Formula; Symmetry; System; Method; Remark; Volume [Å3/atom]; lab value
rock-salt CrN; -; -; DFT-PBE; not the ground state; 8.9; volume = 8.92 Å³/atom (diffraction)
InGaN₂; P4̄m2, #115; -; DFT (LDA); -; 13.1; -
Hf₂InSc₂N₅; R3̄m, #166; +1% uniaxial strain along [11-20]; DFT-PBE; -; 13.2; -
SnSi5C6; P3m1; +0.75% biaxial strain in the (10-10) plane; DFT-r2SCAN; -; 11.4; -
SiO2; C2221; -; PET-OMAD-S (machine-learned potential); -; 15.3; volume = 15.08 Å³/atom (diffraction)
L10 AlTi; -; +2.4% biaxial strain in the (100) plane; DFT (LDA); -; 15.7; -
Mo₂Ta₂S₇Se; P3m1, #156; -; PBE+D3(BJ); -; 18.4; -
Nb3CN2; P-6m2; -1.5% biaxial strain in the (0001) plane; PET-OMat-S (machine-learned potential); -; 11.1; -
NdLaNa₂O₄; I4̄m2, #119; +2% uniaxial strain along [110]; DFT-PBEsol; -; 15.5; -
GaAgSeTe; P4mm, #99; -; PET-OMat-S (machine-learned potential); -; 23.5; -
YCuOTe; P3m1; -; MACE-MPA-0 (machine-learned potential); -; 21.4; -
Sn3GeS2Se6; P-3m1; +1.6% biaxial strain in the (0001) plane; PET-OMat-S+D3(BJ) (machine-learned potential); -; 23.6; -